Crystal, Symmetry, Case, Theory, Computed band gap Eg [eV], experimental value
Na2Ca11Mg21Ga2O36, P3m1, -, PBE0, 5.71, -
Zn2In2S5, P-3m1, -, r2SCAN+rVV10, 0.00, "Zn2In2S5 (hexagonal): optical gap 2.65 eV (77 K, fundamental absorption edge)"
La4CuGaAs2F2, C2/m, -, DFT-r2SCAN, 0.00, -
Ge2SeS, P2_1/m, -, DFT-HSE06, 1.54, "Ge2SeS (alloy, Pnma): band gap 1.38 eV (polarised absorption and photoreflectance)"
LiGdHg7Zn7Se8S8, Cm, -, r2SCAN+rVV10, 0.75, -
SrTeSe3, P2_12_12_1, -, G0W0 with spin-orbit coupling, 1.12, -
FeSi64, P-43m, -, DFT-HSE06, 0.83, -
NaCu5S3, Cmcm, -, DFT-HSE06, 0.87, "NaCu5S3 (P6322): optical gap 0.49 eV (hydrothermally synthesised, diffuse reflectance)"
SrGaSbO, P63mc, -, DFT-HSE06, 1.68, -
ThAgAsO, P4/nmm, start: HSE06, GW (G₀W₀@HSE06), 0.56, -
Sr7Ag7CuCd(AsO4)8, Cm, -, DFT-HSE06, 2.24, -
K4MgWN4, I222, -, DFT-HSE06, 3.00, -
LiBiTeSe, R3m, -, HSE06 with spin-orbit coupling, 0.63, -
Ca5Ga6O14, Cm, -, DFT-r2SCAN, 3.74, -
MoHgB, Imma, -, PBE0, 0.00, -
PbSnTe2, R-3m, -, HSE06 with spin-orbit coupling, 0.06, -